{"compound": "MnFeAl2", "space_group": "P4/mmm, no. 123", "measured": "MnFeAl2 (alloy, Pm-3m): saturation moment per atom 0.44 μB (2 K, SQUID)", "method": "DFT (LDA)", "net moment [μB/atom]": 0.58}
{"compound": "La2Ni2SiAs", "space_group": "P-6m2, no. 187", "method": "DFT-r2SCAN", "energy of formation [eV/atom]": -0.96}
{"compound": "In5SnBi3Te", "space_group": "P1", "method": "DFT-PBEsol", "elastic Debye temperature [K]": 150.3}
{"compound": "VS2", "space_group": "P42/mnm", "method": "DFT-r2SCAN", "volume [Å³/atom]": 17.3}